Simulation summary

Cd4SSe3 in No. 38 was studied in PBEsol, where its volume equals 27.4 Å³ per atom.

SrNiCuSi in P63mc (-0.8% uniaxial strain along [11-20]) was studied in PBEsol, where its volume equals 18.5 Å³ per atom.

Within MACE-MPA-0 (machine-learned potential), MgZnSn2P4O16 in C2/m (-1.5% biaxial strain in the (001) plane) is found to have a volume of 11.9 Å³ per atom.

Within PBEsol, boron oxide-I is found to have a volume of 9.1 Å³ per atom. In experiments on it, the volume is 9.05 Å³/atom (diffraction).

Within PBEsol, Hf8Co in No. 139 is found to have a volume of 19.8 Å³ per atom.

CsAg2TlSe2 in No. 164 was studied in r2SCAN, where its volume equals 29.3 Å³ per atom.

Cu2ZnSnS4 in Pmn21 (+2.4% biaxial strain in the (010) plane) was studied in PBEsol, where its volume equals 20.0 Å³ per atom. Experiment gives unstrained Cu2ZnSnS4 (I-4) a volume of 20.02 Å³/atom (293 K, diffraction).

Within LDA, NbAu2Co in No. 123 is found to have a volume of 15.1 Å³ per atom.

YCrRh6 in P4/mmm was studied in HSE06, where its volume equals 14.4 Å³ per atom.

La2NiVO6 in No. 148 (under 4.5 GPa pressure) was studied in SevenNet-0 (machine-learned potential), where its volume equals 11.9 Å³ per atom.

Within MACE-MPA-0 (machine-learned potential), TaRh5 in Cmmm is found to have a volume of 14.7 Å³ per atom.

Nb4Mo3Ru2 in P-3m1 was studied in r2SCAN, where its volume equals 16.2 Å³ per atom.

silica in No. 182 was studied in r2SCAN, where its volume equals 15.7 Å³ per atom. Experimentally, SiO2 (P3121) has a volume of 12.56 Å³/atom (diffraction).

Within MACE-MPA-0 (machine-learned potential), Zr5Au3 in No. 123 is found to have a volume of 20.9 Å³ per atom.

D019 MoIr3 (uniaxially strained by +3% along [1-100]) was studied in PET-OMAD-S (machine-learned potential), where its volume equals 14.4 Å³ per atom. Experiment gives unstrained MoIr3 (P63/mmc) a volume of 14.29 Å³/atom (diffraction).

Ta2Sn2S7Se in P3m1 (at 0.5 GPa) was studied in r²SCAN+D3(BJ), where its volume equals 21.2 Å³ per atom.